1. mullite-type Fe4Bi2O9: r2SCANh heat of formation -1.64 eV atom⁻¹
2. WTeSe (C2/m, No. 12): DFT-HSE06 theoretical bandgap 0.00 eV
3. SnSb2Te4 (R-3m): r2SCAN+rVV10 density 6.33 g/cm3, energy above the convex hull of competing phases 0 meV/atom, cohesive energy E_c 2.87 eV atom⁻¹ [experiment: density = 6.493 g/cm³ (trigonal, calculated from lattice parameters)]
4. AlRb2H4F (P4/mmm, No. 123): DFT-r2SCAN magnetic moment per atom 0.00 μB per atom
5. MgCa3O4 (R-3m, No. 166): diffusion Monte Carlo on cohesion (with LDA's fixed nodes, against r2SCAN) change in cohesive energy on going from DFT to diffusion QMC -0.17 eV atom⁻¹
6. Sr2TeF2 (I4/mmm, No. 139): derived from G₀W₀@HSE06 band gap increase from HSE06 to G0W0 1.10 eV
7. Fe2Co2Al (R-3m): DFT-r2SCAN magnetic moment per atom 1.70 μB per atom
8. Ni7Ca3B2 (R-3m, No. 166): DFT-r2SCAN magnetic moment per atom 0.00 μB per atom
9. copper selenite (P-1, No. 2): DFT-r2SCAN mean atomic volume 13.5 Å3/atom [experiment: volume = 13.20 Å³/atom (diffraction)]
10. Sr3AsP2 (P-62m, No. 189): the RPA on the bulk modulus (on r2SCAN's orbitals) bulk modulus K calculated within the RPA 46 GPa
11. chalcopyrite silver gallium telluride: r2SCAN+rVV10 bulk modulus B 49 GPa [experiment: bulk modulus = 35.7 GPa (chalcopyrite)]
12. α'-strontium orthosilicate (Pnma, No. 62): diffusion Monte Carlo on cohesion (with LDA's fixed nodes) DMC cohesive energy 6.03 eV atom⁻¹